Calculated properties

As3SeS2Cl3 [R3] by HISS → calculated band gap 2.10 eV
Re<sub>2</sub>S<sub>7</sub>TeTi<sub>2</sub> [Pm], using the W<sub>2</sub>Re<sub>2</sub>S<sub>7</sub>Te cell parameters by LDA → mean density of states in a window of roughly ±0.4 eV centred on E<sub>F</sub> 0.374 states/eV per atom
NiIn4 [Im-3m] by r2SCAN → volume per atom 22.8 Å³ per atom
ordered SnSe<sub>0.5</sub>Te<sub>0.5</sub>, two-dimensional crystal, -2.4% equibiaxial in-plane strain by PBEsol → calculated minimum direct band gap 0.416 eV
NbO<sub>2</sub> [C2/m] by vdW-DF-cx (remark: doubtful: it includes the strain energy of another functional's geometry) → ΔE relative to I41/a 53.60 meV atom⁻¹
CrInO<sub>2</sub> [C2/m] by PBEsol → unit-cell edge length a 5.069 Å, b 2.990 Å, length of lattice vector c 6.754 Å, D<sub>calc</sub> 6.646 g/cc, mean nearest-neighbour (NN) spacing 2.055 Å, ∠(a, c) of the conventional cell 104.0 °
C<sub>10</sub>F<sub>8</sub> [P2<sub>1</sub>/c] by PBEsol+D3(BJ) → volume per atom 11.2 Å³ per atom; vs measured: volume 11.76 Å³/atom (100 K, diffraction)
HgPb<sub>2</sub>S<sub>4</sub>Sn [P2/m], using the Pb<sub>2</sub>SnHgSe<sub>4</sub> cell parameters by PBEsol → mean density of states in a window of roughly ±0.2 eV centred on E<sub>F</sub> 0.106 states/eV per atom
Li<sub>2</sub>MgNa<sub>2</sub>Te<sub>4</sub>Zn [Cm], +2.4% uniaxial deformation along [010] by PBEsol → hole effective mass m<sub>h</sub>* harmonically averaged over directions 0.494 mₑ, E<sub>strain</sub> 1.923 meV atom⁻¹, tension-positive uniaxial stress 0.963 GPa
PtSbSe [Pmn2<sub>1</sub>] by LDA → volume per atom 22.0 Å³ per atom
C<sub>3</sub>MoNTi<sub>3</sub> [R3m], -1.5% isotropic strain within the (10-10) plane by PBEsol → volume per atom 9.6 Å³ per atom
NaNbO<sub>3</sub> [P4mm] by SCAN+rVV10 → volume per atom 12.3 Å³ per atom; vs measured: NaNbO3 (Pbcm): volume 11.88 Å³/atom (diffraction)
RuPd2Si4 [R-3m] by MACE-MPA-0 (machine-learned potential) → elastic stiffness c44 69.79 GPa, VRH Poisson's ratio 0.431
AlCo<sub>2</sub>Cu<sub>5</sub> [R-3m], -1.5% uniaxial deformation along [0001] by MACE-MPA-0 (machine-learned potential) → E<sub>strain</sub> 1.780 meV atom⁻¹, tension-positive uniaxial stress -3.156 GPa
Ti2Ni3Si4 [P-3m1] by SCAN (remark: doubtful: it includes the strain energy of another functional's geometry) → formation enthalpy -0.42 eV atom⁻¹
CsN<sub>2</sub>Sb [Fd-3m] by r²SCAN0 → threshold energy for strong absorption (10 per micrometer) 3.676 eV, 589 nm reflectivity 13.11 %, optical constant n at 589 nm 2.135, k (589 nm) 0.000, optical constant n at 193 nm 2.159, k (193 nm) 0.815
Ni2CuAl3 [P3m1], on the lattice of Ni2AgAl3 by r²SCAN+rVV10 → calculated band gap 0.00 eV
Cu<sub>4</sub>In<sub>2</sub>SbSn [Pm] by MACE-MPA-0 (machine-learned potential) → formation enthalpy 0.04 eV atom⁻¹
C<sub>5</sub>HfMo<sub>2</sub>Si<sub>2</sub> [P3m1] by PET-OMAD-S (machine-learned potential) → bulk modulus K 195 GPa
Ag<sub>4</sub>Ca<sub>2</sub>Ga<sub>3</sub>Mg [P-4m2] by LDA → mean density of states in a window of roughly ±0.2 eV centred on E<sub>F</sub> 0.471 states/eV per atom
Bi<sub>2</sub>S<sub>3</sub> [Pccn] by r2SCAN → volume per atom 29.3 Å³ per atom; vs measured: Bi2S3 (Pnma): volume 25.35 Å³/atom (diffraction)
F<sub>8</sub>InNa<sub>5</sub> [R-3m] by SevenNet-l3i5 (machine-learned potential) → volume per atom 15.5 Å³ per atom
RuAl2 [Cmcm] by vdW-DF2 → bulk modulus K 142 GPa
As<sub>2</sub>Ga<sub>4</sub>NP [P-4m2] by HSE06 → calculated minimum direct band gap 0.749 eV